Simulation summary

According to r2SCAN+D4, C$_{7}$H$_{8}$S in P2$_{1}$, #4 has a V/N of 10.4 Å³/atom.
According to r2SCAN+D3(BJ)-ATM, C$_{4}$H$_{2}$N$_{4}$S$_{4}$ in C2/c, #15 (under 6 GPa pressure) has a V/N of 11.5 Å³/atom. In experiments on C4H2N4S4 (C2/c) at ambient pressure, the volume is 15.05 Å³/atom (291 K, diffraction).
At the r2SCAN+SOC level, Hf$_{4}$AuCu$_{2}$Ga in R$\bar{3}$m, #166 shows a V/N of 17.7 Å³/atom.
According to r2SCAN, In$_{6}$GaN$_{7}$ in R3, #146 (under uniaxial strain of -2.4% in the [1$\bar{1}$00] direction) has a V/N of 14.8 Å³/atom.
According to r2SCAN, Mg$_{8}$Pt$_{4}$Pd$_{2}$LiZn in P2/m, #10 has a V/N of 15.9 Å³/atom.
According to PBEsol, Li$_{2}$CuSbS$_{4}$ in Pc, #7 (-1% (001) biaxial strain) has a V/N of 20.6 Å³/atom.
At the r2SCAN+rVV10 level, C$_{10}$H$_{3}$Br$_{2}$Cl$_{2}$IN$_{2}$ in P1, #1 (under 2 GPa pressure) shows a V/N of 14.4 Å³/atom. As measured, C10H3Br2Cl2IN2 (P1) at ambient pressure has a volume of 16.71 Å³/atom (110 K, diffraction).
At the PBEsol level, VRu3O8 in C2/m (at 5 GPa) shows a V/N of 9.9 Å³/atom.
According to rev-vdW-DF2, HgO in I4/mmm has a V/N of 14.6 Å³/atom. Experiment gives HgO (Imm2) a volume of 16.13 Å³/atom (diffraction).
At the HSE06 level, Ti$_{2}$TaV$_{3}$C$_{4}$ in P$\bar{3}$m1, #164 shows a V/N of 11.5 Å³/atom.
According to r2SCAN+D3(BJ), SbNO$_{2}$F$_{6}$ in Cmmm, #65 (remark: doubtful: two programs disagree under rev-vdW-DF2) has a V/N of 12.9 Å³/atom.
According to PBEsol, ordered KSn$_{2}$Se$_{0.5}$S$_{3.5}$ in P1, #1 (+1% (010) biaxial strain) has a V/N of 29.4 Å³/atom.
At the PET-OMat-S (machine-learned potential) level, MgAuZn$_{2}$Ge in I4mm, #107 shows a V/N of 18.3 Å³/atom.
According to r2SCAN+D3(BJ), C$_{16}$H$_{6}$S$_{6}$ in C2/c, #15 (under 1.5 GPa pressure) has a V/N of 11.6 Å³/atom. In experiments on C16H6S6 (C2/c) at ambient pressure, the volume is 12.73 Å³/atom (160 K, diffraction).
At the PET-OMat-S (machine-learned potential) level, ScPtCuGa in F-43m shows a V/N of 15.8 Å³/atom.
At the PET-OMat-S+D3(BJ) (machine-learned potential) level, ordered Rb$_{0.5}$K$_{0.5}$Br$_{0.5}$I$_{0.5}$ in P4/mmm, #123 (-0.8% (110) biaxial strain) shows a V/N of 41.8 Å³/atom.
According to PET-MAD-S 1.6 (machine-learned potential), Ag$_{5}$Li$_{3}$ in P4/mmm, #123 (under 12 GPa pressure) has a V/N of 14.2 Å³/atom.
At the PET-MAD-S 1.6 (machine-learned potential) level, La$_{4}$RhCu$_{3}$ in Pmm2, #25 shows a V/N of 24.1 Å³/atom.
According to r2SCAN, RbPbRhF6 in F-43m has a V/N of 14.7 Å³/atom.
According to MACE-MPA-0+D3(BJ) (machine-learned potential), Ba$_{2}$TlNbO$_{6}$ in I4/m, #87 has a V/N of 15.4 Å³/atom.
According to HSE06, ordered ZrGa$_{0.75}$Al$_{0.25}$ in Pmm2, #25 has a V/N of 19.4 Å³/atom.
According to r2SCAN, TiMoTaO6 in P-31c (+3% uniaxial strain along [11-20]) has a V/N of 11.4 Å³/atom.
At the r2SCAN+rVV10 level, Mn$_{3}$Co$_{4}$Si in I4/mmm, #139 shows a V/N of 11.1 Å³/atom.
According to HSE06, Ta$_{2}$Se$_{3}$ in P2$_{1}$/m, #11 (under uniaxial strain of +0.5% in the [100] direction) has a V/N of 20.0 Å³/atom.
At the rVV10 level, HfPt$_{2}$Se$_{5}$Te in P3m1, #156 (-0.75% (0001) biaxial strain) shows a V/N of 23.9 Å³/atom.
According to HSE06, Ca$_{4}$Sb$_{2}$S in I4/mmm, #139 has a V/N of 31.0 Å³/atom.
At the r2SCAN+rVV10 level, Pd$_{2}$CoNiSb$_{8}$ in P$\bar{1}$, #2 (+1.5% (001) biaxial strain) shows a V/N of 21.8 Å³/atom.
According to r2SCAN, Hf$_{3}$Sn in Pm$\bar{3}$m, #221 has a V/N of 21.5 Å³/atom.
At the HSE06 level, Nb$_{7}$Mn in I4/mmm, #139 shows a V/N of 16.9 Å³/atom.
According to rVV10, NbMn$_{2}$S$_{6}$ in C2/m, #12 has a V/N of 18.7 Å³/atom.
According to PBEsol, CuGaTi$_{2}$O$_{6}$ in R3, #146 (-2.4% (10$\bar{1}$0) biaxial strain) has a V/N of 9.8 Å³/atom.
According to PBEsol, Ir$_{7}$Al$_{3}$ in C2/m, #12 has a V/N of 13.8 Å³/atom.